## Ti8CN7 (Fm-3m)
derived from a Pourbaix diagram (r²SCAN, with tabulated energies of ions and oxides) results
highest energy above the Pourbaix hull per N atom at pH 1 for potentials from −0.5 to 0 V: 2.771 eV